Calculated properties

Within GGA-PBEsol, GeSSeSn (No. 160) is found to have a volume per atom of 22.8 Å³/atom.
Mg₃PbS₄ (No. 221) was studied in LDA, where its mean density of states in a window of roughly ±0.4 eV centred on EF equals 0.040 states/eV per atom, its shear modulus (VRH average) equals 45.31 GPa, its VRH Young's modulus equals 113.1 GPa, its highest Γ-point phonon frequency of the simulation cell equals 265.2 cm^-1, its mixing enthalpy with respect to Fm3̄m PbS and Fm3̄m MgS equals 148.4 meV per atom and its Hill-averaged Poisson ratio equals 0.248.
Ag3Al (Fm-3m) was studied in r²SCAN, where its volume per atom equals 16.7 Å³/atom.
Within SevenNet-l3i5 (machine-learned potential), RhCuAl4 (I422) is found to have an elastic tensor component C44 of 26.62 GPa, a Hill-averaged Poisson ratio of 0.415, a longitudinal sound velocity vl (polycrystalline) of 5.450 km s⁻¹, a transverse sound velocity vt of the polycrystalline aggregate of 2.078 km s⁻¹ and a θD^el of 283.4 K.
Within GGA-PBEsol, body-centered cubic V ((001)-plane biaxial strain: +1%, cell clamped out of plane) is found to have a ρλ perpendicular to the c-axis of 3.457 10⁻¹⁶ Ω m², a ρ0 × λ (∥ c) of 3.407 10⁻¹⁶ Ω m², a strain energy of 3.418 meV per atom and an average in-plane stress (tensile positive) of 4.114 GPa.
wurtzite BP (P63mc) (-1% biaxial strain in the (0001) plane) was studied in GGA-PBE, where its volume per atom equals 11.5 Å³/atom. In the lab, unstrained BP (F-43m) shows a volume of 11.68 Å³/atom (diffraction).
MoN₃TaW (No. 156) was studied in SevenNet-0 (machine-learned potential), where its shear modulus (VRH average) equals 99.59 GPa, its VRH Young's modulus equals 273.8 GPa, its elastic tensor component C11 equals 505.3 GPa, its elastic tensor component C12 equals 316.3 GPa, its elastic tensor component C13 equals 228.4 GPa and its elastic tensor component C33 equals 727.7 GPa.
Within PBE+D3(BJ), CdCl₂ (No. 166) (biaxially strained by -1.2% in the (0001) plane) is found to have a computed band-gap energy of 3.53 eV. Experimentally, unstrained CdCl2 (R-3m) has a band gap of 6.4 eV (single crystal, near-normal-incidence reflectance).
C₂SiTi (No. 156) was studied in TPSS, where its computed band-gap energy equals 1.09 eV.
Nb₆SbSn (No. 200) was studied in PET-OMAD-S (machine-learned potential), where its incompressibility equals 160 GPa.
C₃Hf₂Nb₂ (No. 139) was studied in SevenNet-0 (machine-learned potential), where its volume per atom equals 13.5 Å³/atom.
Cu₂TaTi (No. 187) was studied in GGA-PBEsol, where its E_form equals 0.19 eV per atom.
Within rev-vdW-DF2, rock-salt BaSe (Fm-3m) (-1% uniaxial strain along [111]) is found to have a strain energy of 0.490 meV per atom and a σ_uniaxial (tensile > 0) of -0.418 GPa.
Y2HfB6 (R-3m) was studied in GGA-PBE, where its volume per atom equals 11.3 Å³/atom.
zinc-blende CdSe was studied in SCAN, where its energy difference ΔE with respect to the wurtzite phase equals -0.37 meV per atom.
8H-CSi (initial symmetry P63mc, configuration 2) was studied in Tersoff (force field), where its volume per atom equals 10.1 Å³/atom. In the lab, it shows a volume of 10.34 Å³/atom (8-layer polytype, diffraction).